First-principles data

| compound | symmetry | system | functional | remark | result | experiment |
|---|---|---|---|---|---|---|
| SnHgK₂Se₄(100) | I4̄2m | 12.0 Å thick film | MS1 | - | ionization energy 5.7 eV | - |
| Y2SiGeO7 | P43 | - | DFT (PBEsol) | - | static permittivity 11 | - |
| Ga₄NP₂As | Pm | substitutional Se impurity at the N site, 1 out of 4 | DFT (LDA) | doubtful: it includes the strain energy of another functional's geometry | substitution energy -0.3 eV | - |
| RuFeMn₈Ti₁₀ | I4/mmm | - | PET-OMat-S (machine-learned potential) | - | energy of formation -0.3 eV/atom | - |
| CuCsF₃ | I4/mcm | - | PET-MAD-S 1.6 (machine-learned potential) | - | energy of formation -2.3 eV/atom | - |
| Hf2Ni9As | P4/mmm | Mo substituting for Hf, 1 in 8 | DFT (PBEsol) | - | substitution energy 2.3 eV | - |
| lonsdaleite Ge | - | Ni substitutional, 1 out of 48 | hybrid DFT (HSE06) | - | computed gap between filled and empty levels 0.000 eV | - |
| Rb2HOCl | P21/m | (010) surface, 6.6 Å film | hybrid DFT (HSE06) | - | computed smallest direct gap 4.210 eV | - |
| alpha-YSF | - | substitutional Te impurity at the S site, 1 out of 8 | PBE0 | - | computed widest gap near the Fermi level 2.630 eV; computed gap between filled and empty levels 2.630 eV | - |
| double half-Heusler InNi₂Ti₂Sb | - | - | DFT (PBEsol) | - | volume 17 Å³/atom | - |
| PdTeI₂ | - | substitutional S impurity at the I site (2-fold site) in a sheet, with 25% sulfur | DFT (r2SCAN) | - | lattice constant a 3.953 Å; lattice constant b 7.125 Å; height between the outermost atoms 6.915 Å; mean distance from the doped site to its 2 nearest neighbours 2.707 Å; change in area per atom -1.402 % | - |
| Mn3Ge | Pm-3m | (311) surface, 6.5 Å film | optPBE-vdW | doubtful: it includes the strain energy of another functional's geometry | surface energy 1.9 J/m2 | - |
| NbTe₃ | P2₁/m | - | HSE06+D3(BJ) | doubtful: it includes the strain energy of another functional's geometry | energy of formation -0.4 eV/atom | - |
| SnHg₂Rb₂I₄(101) | I4/mmm | 18.8 Å thick film | hybrid DFT (HSE06) | - | surface energy 0.1 J/m2 | - |
| Sn₂Sr₅(001) | C2/c | 12.6 Å thick film | DFT (r2SCAN) | - | computed band gap 0.0 eV | - |
| CrHf₂Si₂(100) | P4/mbm | 12.8 Å thick film | DFT (r2SCAN) | doubtful | work function 3.7 eV | - |
| In₅Ir₂ | C2/c | - | PET-OMAD-S (machine-learned potential) | - | lowest optical phonon at the zone centre (negative if imaginary) -31.70 cm⁻¹ | - |
| Ga₂GeS | I4̄2d | - | hybrid DFT (HSE06) | - | computed band gap 1.6 eV | - |
| Zn₂MgO₃ | P3̄m1 | - | HSE06@PBE | - | computed widest gap near the Fermi level 3.746 eV; computed gap between filled and empty levels 3.746 eV | Zn2MgO3 (alloy, P63mc): band gap = 3.99 eV (film, optical transmission) |
| LuTlS2 | R-3m | Cd substituting for Tl, 1 in 7 | DD-RSH-CAM | doubtful: the moment doesn't fit the electron count, so bands are partly filled on this k-mesh | computed widest gap near the Fermi level 0.586 eV; computed gap between filled and empty levels 0.000 eV; net spin moment of the cell 0.750 μB; largest spin moment on one atom 0.245 μB | - |
| epsilon-InSe | - | substitutional Re impurity at the In site (site 1 of 2), with 6.25% rhenium | DD-r2SCANH | doubtful: the moment doesn't fit the electron count, so bands are partly filled on this k-mesh | computed widest gap near the Fermi level 0.612 eV; computed gap between filled and empty levels 0.000 eV; net spin moment of the cell 1.5 μB; largest spin moment on one atom 1.276 μB | undoped InSe (P-6m2): band gap = 1.31 eV (4 K, near-band-edge photoluminescence peak) |
| ZrPo | P63/mmc | (10-10) surface, 6.5 Å film | DFT (r2SCAN) | - | mean distance to the nearest neighbour 3.033 Å; distance between the film's outermost nuclei 5.601 Å; shortest distance between two atoms 3.029 Å | - |
| Ca3MgO4 | Pmmm | neutral O vacancy (site 3 of 3), 32-atom cell, from the pure elements | DFT (PBEsol) | - | defect formation energy 6.5 eV | - |
| HfS3 | P21/m | Cd substituting for S (site 3 of 3), 1 in 24 | r2SCAN+D3(BJ) | doubtful: the moment doesn't fit the electron count, so bands are partly filled on this k-mesh | computed gap between filled and empty levels 0.000 eV | - |